First-principles data

## trigonal Cd$_{2}$Mg$_{6}$S$_{5}$Te$_{3}$ [P3m1], +1% biaxial strain in the (0001) plane
optB88-vdW results
computed E$_{g}$ (direct): 0.703 eV

## TiAl3-type Pd$_{3}$In [I4/mmm], -1% biaxial strain in the (001) plane
PBEsol results
average volume per atom: 15.6 Å^3/atom

## tetragonal molybdenum iron boride Mo$_{2}$FeB$_{2}$ [P4/mbm], +1.6% biaxial strain in the (110) plane
PBEsol+DMFT results
computed electronic band gap: 0.00 eV

## Ni3P [P6322]
MACE-MPA-0 (machine-learned potential) results
elastic modulus C$_{11}$: -3399 GPa
elastic modulus C$_{12}$: 3739 GPa
elastic modulus C$_{13}$: 127.2 GPa
elastic modulus C$_{33}$: 136.8 GPa
elastic modulus C$_{44}$: -16.53 GPa

## Sn9Si2C [P3m1]
MACE-MPA-0 (machine-learned potential) results
average volume per atom: 29.4 Å^3/atom

## monoclinic platinum silicide Pt$_{3}$Si [C2/m], +0.75% biaxial strain in the (001) plane
r2SCAN results
average volume per atom: 15.0 Å^3/atom

## Ba2AsBr [R-3m]
PBEsol results
remark: doubtful
ε$_{s}$: 15.4

## SrAl2O4 [P21], -1% biaxial strain in the (100) plane
PBEsol results
average volume per atom: 13.5 Å^3/atom
measured: unstrained SrAl2O4 (P21): volume 13.71 Å³/atom (diffraction)

## triclinic C$_{8}$H$_{6}$N$_{2}$O$_{2}$Te$_{4}$ [P-1], at 4 GPa
rVV10 results
remark: doubtful: the cell isn't fully relaxed
density of states N(E) averaged over approximately E$_{F}$ ± 0.4 eV: 0.070 states/eV per atom

## hexagonal iron zinc silicide Fe$_{6}$ZnSi [P-6m2]
PBEsol+DMFT results
largest lasting magnetic moment of any d shell in the paramagnetic regime: 1.301 μ_B
largest instantaneous d-electron local moment: 2.099 μ_B
quasiparticle mass renormalisation: 3.270

## orthorhombic barium copper oxide Ba$_{3}$Cu$_{2}$O$_{5}$ [Immm]
CHGNet 0.3.0 (machine-learned potential) results
remark: without LO-TO splitting
highest phonon wavenumber at q = 0 (without LO–TO splitting): 432 cm-1

## rhombohedral GaBN$_{2}$ [R3m]
PBEsol results
bulk modulus K: 247 GPa